We ran PBEsol+DMFT at 600 K on LiMn2N3 (lithium manganese nitride) in Cmc21, No. 36 and found that its magnetic-ion contribution to the states at the poorer edge of the DMFT gap (0 if there is no gap or a wide band sets it) is 0.00 % and its mean persistent Mn moment (DMFT) is 1.90 Bohr magnetons.

When Ag2BaS4Si in I222, No. 23 is calculated with r2SCAN, the net magnetic moment μ is 0.00 μ_B/atom.

When Hg2ZnS3 in Cmc21 is calculated with r2SCAN+rVV10, the average volume per atom is 23.3 A^3/atom.

When CaKO9P3 in P-6c2, No. 188 is calculated with r2SCAN, the net magnetic moment μ is 0.00 μ_B/atom.

We ran HSE06 on Ca6ZrS8 (calcium zirconium sulfide) in Fm-3m, No. 225 and found that its computed E_g (direct) is 3.08 eV.

We ran r2SCAN+rVV10 on B2H4Li2O8 in P21/c, No. 14 and found that its average volume per atom is 8.3 A^3/atom. Experiment gives B2H4Li2O8 (P21/c) a volume of 8.73 Å³/atom (diffraction).

We ran r2SCAN on the (102) surface of Fe3Co in P4/mmm and found that its work function φ is 4.89 eV.

When Pd3Te4 (palladium telluride) in C2/m, No. 12 is calculated with optB86b-vdW, the heat of formation is -0.33 eV per atom.